Computed values

NbCr5RuPd (Pmm2, #25) by PET-OMat-S (machine-learned potential) => compression modulus 167 GPa
Ge4TeSe3 (Pm-3m, #221) by rev-vdW-DF2 => compression modulus 58 GPa [observed: Ge4TeSe3 (alloy, P63mc): bulk modulus = 20 GPa (synchrotron powder XRD in a diamond anvil cell)]
CdCuSi2P4 (I-4) by PET-OMAD-S (machine-learned potential) => compression modulus 89 GPa
Ba2GeTe4 (P21/m) by DFT (PBEsol) => compression modulus 26 GPa
HgZn4S2Te3 (Cm, #8) by PET-OMat-S (machine-learned potential) => compression modulus 47 GPa
RuCo2Al (Fm-3m) by r2SCAN meta-GGA => compression modulus 207 GPa
Li2RaSnSe4 (I-42m, #121) by DFT (PBEsol) => compression modulus 34 GPa
Ba2UNiO6 (Fm-3m) by PET-OMat-S (machine-learned potential) => compression modulus 111 GPa
Be2Zn4TeSe5 (Cm, #8) by r2SCAN meta-GGA => compression modulus 65 GPa
V2Al3 (P4/m, #83) by DFT (PBEsol) => compression modulus 141 GPa
Cd4SSe2Te (Amm2, #38) by r2SCAN meta-GGA => compression modulus 50 GPa
YCu4As2 (P4_2/mnm, #136) by DFT (PBEsol) => compression modulus 122 GPa